DFT results

Q: What does DFT (r2SCAN) give for Ni3PSiSn (Cmc2_1, orthorhombic)?
A: The ΔEf is -0.39 eV per atom.

Task: estimate the DFT (r2SCAN) result for LiMn3N (Pm-3m).
Answer: volumetric mass density 4.93 g cm⁻³, energy relative to competing phases 90 meV/atom, E_coh 3.48 eV per atom and total density of states (TDOS) at EF 0.47 per eV per atom

Task: estimate the DFT (r2SCAN) result for AlBa2CuMn2P4 (Pccm, orthorhombic).
Answer: volumetric mass density 4.75 g cm⁻³, energy relative to competing phases -8 meV/atom and E_coh 4.12 eV per atom

Task: estimate the DFT (r2SCAN) result for Ni4Sb4Zn5 (P-43m, cubic).
Answer: volumetric mass density 8.09 g cm⁻³, energy relative to competing phases 132 meV/atom, E_coh 2.88 eV per atom and total density of states (TDOS) at EF 0.22 per eV per atom

Task: estimate the r²SCAN+D4 result for H2SSi (C2/m, monoclinic).
Answer: magnetic moment 0.00 μB/atom

Q: What does DFT (r2SCAN) give for Nb4O5 (P4_2/nmc, tetragonal)?
A: The ΔEf is -2.41 eV per atom.

Task: estimate the DFT (r2SCAN) result for Ge2InYb2 (P4/mbm, tetragonal).
Answer: magnetic moment 0.00 μB/atom

Q: What does DFT (r2SCAN) give for Fe2HfSi2 (I4/mmm, tetragonal)?
A: The ΔEf is -0.50 eV per atom.

Task: estimate the DFT (r2SCAN) result for B11CK2 (P4mm, tetragonal).
Answer: ΔEf -0.14 eV per atom

Task: estimate the DFT (r2SCAN) result for VGa3Al6 (P63/m) (no spin).
Answer: atomic volume 17.2 A^3/atom

Task: estimate the DFT (r2SCAN) result for CoF6Li2 (P4_2/mnm, tetragonal).
Answer: atomic volume 9.9 A^3/atom

Task: estimate the DD-r²SCANH result for B3FO4 (Pna2_1, orthorhombic).
Answer: theoretical band gap Eg 13.05 eV

Q: What does DFT-PBE give for Al2HfO5 (Cmcm, orthorhombic)?
A: The magnetic moment is 0.00 μB/atom.

Q: What does DFT-PBE give for B3CeN4 (P-62c, hexagonal)?
A: The max. atomic moment is 0.65 Bohr magnetons, the magnetization is 0.00 T and the min(E_non-FM) − EFM is -15 meV per magnetic atom.

Task: estimate the DFT (r2SCAN) result for NOTa (R-3m, rhombohedral).
Answer: ΔEf -1.88 eV per atom

Q: What does hybrid DFT (HSE06) give for AlLiSe2 (Pna2_1, orthorhombic)?
A: The theoretical band gap Eg is 4.22 eV.
In the lab, AlLiSe2 (Pna21) shows a band gap of 3.6 eV (powder, optical band gap).